DFT results

We ran WC on monoclinic Ba5 S6 Sn1 (C2/m) and found that its ΔEf is -2.02 eV/atom.
We ran PET-OMat-S+D3(BJ) (machine-learned potential) on orthorhombic O8 Se3 Te1 (Ama2) (uniaxial [010] strain of -3%, laterally clamped) and found that its lowest optical phonon frequency at Γ (imaginary shown as negative) is -53.19 cm-1.
We ran r2SCAN on hexagonal Al3 Au1 Cu1 Ni1 Y3 (P-6) and found that its cell volume per atom is 19.4 Å3/atom.
When monoclinic C1 Mo1 N1 Zr2 (C2) is calculated with r2SCAN (remark: doubtful), the resistivity ρ at 300 K is 85.2 μΩ·cm.
We ran PBEsol on orthorhombic VC (vanadium monocarbide) (Cmcm) and found that its electronic DOS in a window of about ±0.2 eV centered on the Fermi energy is 0.511 states/eV per atom and its ⟨vF⟩ is 4.642 10⁵ m/s.
We ran SOGGA on tetragonal B1 In2 La1 Rh2 (P4/mmm) and found that its electronic DOS in a window of about ±0.2 eV centered on the Fermi energy is 0.898 states/eV per atom.
We ran HSE06+BSE on ZnAl2GeN4 (I-42m) and found that its refractive index at λ = 589 nm from the Bethe–Salpeter equation is 2.357.
We ran r2SCAN on tetragonal Au1 Pt1 W1 (I4mm) (at the lattice parameters of WPtNi) (remark: doubtful) and found that its Drude plasma frequency for light polarized along c is 5.522 eV.
We ran HSEsol on hexagonal Au1 Ga1 Zr1 (P63mc) and found that its electronic DOS in a window of about ±0.2 eV centered on the Fermi energy is 0.225 states/eV per atom.
When cubic Co1 Cu1 (Pm-3m) is calculated with PET-OMat-S (machine-learned potential), the stiffness matrix element C11 is 148.0 GPa, the stiffness matrix element C12 is 173.9 GPa and the stiffness matrix element C44 is 138.0 GPa.
We ran r2SCAN on monoclinic Ca1 Cd2 Cs2 S4 (C2/m) and found that its ΔEf is -1.42 eV/atom.
When RbCuC2 (P4/mmm) is calculated with r2SCAN, the cell volume per atom is 24.9 Å3/atom. When it is measured, the volume is 24.47 Å³/atom (diffraction).